Simulation summary

A15 Nb3Ge [Pm-3n], +0.75% uniaxial strain along [110] by DFT (PBEsol) → atomic volume 17 Å3/atom [experimental value: unstrained Nb3Ge (Pm-3n): volume = 17.25 Å³/atom (diffraction)]
ZnMn₃C [Pm3̄m], -1.2% (110) biaxial strain by DFT (PBEsol) → atomic volume 11 Å3/atom